Formula & Space group & Method & Remark & Result & experiment \\
\hline
silver chromium diselenide & R3m, rhombohedral & DFT-HSE06 & - & calculated direct band gap 1.69 eV; calculated band gap including spin-orbit coupling 0.78 eV & band gap = 0.5 eV (ordered layered phase, single crystal, optical conductivity from reflectivity); AgCrSe2 (R3m): smallest direct gap = 0.84 eV (film, 100 nm, optical absorption edge) \\
calcium tin nitride (CaSnN2) & R-3m, rhombohedral & DFT-HSE06 & - & calculated direct band gap 2.95 eV; calculated band gap including spin-orbit coupling 2.88 eV; theoretical density 5.99 g/cm³; decomposition energy (negative if stable) 5 meV per atom & band gap = 2.3 eV (UV-vis diffuse reflectance) \\
Ba5O4F2 & P-3m1, trigonal & DFT-HSE06 & - & calculated direct band gap 3.75 eV & - \\
Ag2Bi2SeS3 & Imm2, orthorhombic & DFT-HSE06 & - & calculated direct band gap 0.51 eV; calculated band gap including spin-orbit coupling 0.00 eV & - \\
C4H4I2 & P-1, triclinic & DFT-HSE06 & - & calculated direct band gap 3.66 eV; calculated band gap including spin-orbit coupling 3.44 eV & - \\
Zr2N2Po & P2_1/m, monoclinic & DFT-HSE06 & - & calculated direct band gap 1.18 eV; calculated band gap including spin-orbit coupling 0.48 eV & - \\
Li3Sb(OH)6Cl2 & C2, monoclinic & DFT-HSE06 & - & calculated direct band gap 5.83 eV & - \\
Na3O(OH) & Pnma, orthorhombic & DFT-HSE06 & - & calculated direct band gap 3.06 eV & - \\
SrNdAlGeO6 & C2/c, monoclinic & DFT-HSE06 & 4f levels left out & calculated direct band gap 5.42 eV; calculated band gap including spin-orbit coupling 5.42 eV & - \\
rubidium bismuth selenide (Rb3BiSe3) & P2_13, cubic & DFT-HSE06 & - & calculated direct band gap 2.89 eV; calculated band gap including spin-orbit coupling 2.53 eV & - \\
lanthanum oxyfluoride & Pnma, orthorhombic & DFT-HSE06 & - & calculated direct band gap 6.55 eV; calculated band gap including spin-orbit coupling 6.09 eV & - \\
WBS3 & R3m, rhombohedral & HSE06+D3 & - & calculated direct band gap 2.66 eV; calculated band gap including spin-orbit coupling 1.48 eV; theoretical density 6.32 g/cm³; decomposition energy (negative if stable) 14 meV per atom & - \\
SrLaPTe & Pmmn, orthorhombic & HSE06+D3 & - & calculated direct band gap 1.24 eV; theoretical density 5.24 g/cm³; decomposition energy (negative if stable) 95 meV per atom & - \\
Ca2Ce4HfN8 & I4/mmm & DFT-r2SCAN & - & calculated direct band gap 0.88 eV & - \\
magnesium ruthenium molybdenum oxide (Mg7RuMo16O56) & P1, triclinic & DFT-HSE06 & - & calculated direct band gap 2.51 eV; calculated band gap including spin-orbit coupling 2.48 eV; theoretical density 3.43 g/cm³; decomposition energy (negative if stable) 39 meV per atom & - \\
CaY3ZnGaSe8 & Pmn21 & DFT-HSE06 & - & calculated direct band gap 2.89 eV; calculated band gap including spin-orbit coupling 2.66 eV & - \\
Ba5Ru2O9(O2) & C2/c, monoclinic & DFT-HSE06 & - & calculated direct band gap 2.72 eV & - \\
K2ZrO2(O2) & P-1 & DFT-HSE06 & - & calculated direct band gap 5.39 eV & - \\
K3Yb2(PO4)3 & Ia-3d & DFT-HSE06 & - & calculated direct band gap 4.47 eV & - \\
Ba3Hf2O7 & I4/mmm & DFT-HSE06 & - & calculated direct band gap 5.29 eV & - \\
β-gallium(II) sulfide & - & DFT-HSE06 & - & calculated direct band gap 2.61 eV; calculated band gap including spin-orbit coupling 2.30 eV & smallest direct gap = 2.92 eV (modulated reflectance at room temperature), band gap = 2.5 eV \\
barium strontium beryllium nitride (BaSrBe4N4) & P4/mmm, tetragonal & DFT-HSE06 & - & calculated direct band gap 1.96 eV; calculated band gap including spin-orbit coupling 1.91 eV & - \\
CsYSiS4 & P2_12_12_1, orthorhombic & DFT-HSE06 & - & calculated direct band gap 3.98 eV & - \\
lithium uranium molybdenum oxide (Li12UMo5O24) & P1, triclinic & DFT-HSE06 & - & calculated direct band gap 4.04 eV; theoretical density 3.45 g/cm³ & - \\
barium tin nitride (BaSnN2) & Cmce, orthorhombic & DFT-HSE06 & - & calculated direct band gap 1.95 eV; calculated band gap including spin-orbit coupling 1.95 eV & - \\
mercury cadmium telluride (HgCd3Te4) & I-42m, tetragonal & DFT-HSE06 & - & calculated direct band gap 1.14 eV; calculated band gap including spin-orbit coupling 0.84 eV & Cd0.75Hg0.25Te (alloy, F-43m): optical gap = 1.03 eV (film, electrodeposited, annealed at 300 C, optical absorption), optical gap = 1.15 eV (film, electrodeposited as x = 0.72, annealed at 300 C with Hg loss, optical absorption) \\
calcium bismuth oxide (Ca4Bi2O) & Pnma, orthorhombic & DFT-HSE06 & - & calculated direct band gap 1.46 eV & - \\
lithium nickel manganese oxide (Li2NiMn3O8) & P4_332, cubic & DFT-HSE06 & - & calculated direct band gap 3.54 eV & - \\
bismuth phosphide (BiP7) & P2_13, cubic & DFT-HSE06 & - & calculated direct band gap 2.17 eV; calculated band gap including spin-orbit coupling 1.85 eV; theoretical density 2.79 g/cm³ & - \\
tantala & P4_2/mmc, tetragonal & DFT-HSE06 & - & calculated direct band gap 4.27 eV & Ta2O5 (Amm2): band gap = 4.0 eV (powder, diffuse reflectance) \\
barium magnesium aluminum nitride (BaMg2Al2N4) & P4/m, tetragonal & DFT-r2SCAN & - & calculated direct band gap 2.54 eV & - \\
PbIF & P4/nmm & DFT-HSE06 & - & calculated direct band gap 2.63 eV; calculated band gap including spin-orbit coupling 2.21 eV & - \\